## Rh3Te8 (R-3, No. 148), selenium on the tellurium site (4-fold site), site fraction 1/24
DFT-r2SCAN results
lattice constant a: 9.219 Å
lattice constant c: 11.10 Å
mean distance from the doped site to its 4 nearest neighbours: 2.693 Å
change in volume per atom: -1.031 %

## antiperovskite Co3SnC (Pm-3m, No. 221)
DFT-r2SCAN results
lattice constant a: 3.825 Å
measured: a = 3.812 Å (298 K, powder X-ray diffraction)

## Sc4SbTe3 (Cmmm, No. 65), bismuth on the antimony site, site fraction 1/4
DFT-r2SCAN results
lattice constant a: 8.351 Å
lattice constant b: 11.79 Å
lattice constant c: 4.168 Å
mean distance from the doped site to its 6 nearest neighbours: 2.951 Å
change in volume per atom: 0.394 %

## NiAs-type PtSn
DFT-r2SCAN results
lattice constant a: 4.137 Å
lattice constant c: 5.478 Å
measured: a = 4.104, c = 5.436 Å (NiAs type, 298 K)

## PtPd9Bi2 (P4/mmm, No. 123)
DFT-r2SCAN results
lattice constant a: 4.038 Å
lattice constant c: 12.10 Å

## Ca2MgS3 (P-3m1, No. 164)
DFT-HSE06 results
lattice constant a: 3.912 Å
lattice constant c: 9.583 Å
density: 2.624 g/cm³
mean distance to the nearest neighbour: 2.742 Å
shortest distance between two atoms: 2.671 Å

## Tl2Se3 (P-1, No. 2)
DFT-PBEsol results
lattice constant a: 6.283 Å
lattice constant b: 6.841 Å
lattice constant c: 7.351 Å

## InGa3P3Sb (P3m1)
DFT-r2SCAN results
lattice constant a: 4.045 Å
lattice constant c: 13.37 Å
density: 4.722 g/cm³
mean distance to the nearest neighbour: 2.428 Å
shortest distance between two atoms: 2.346 Å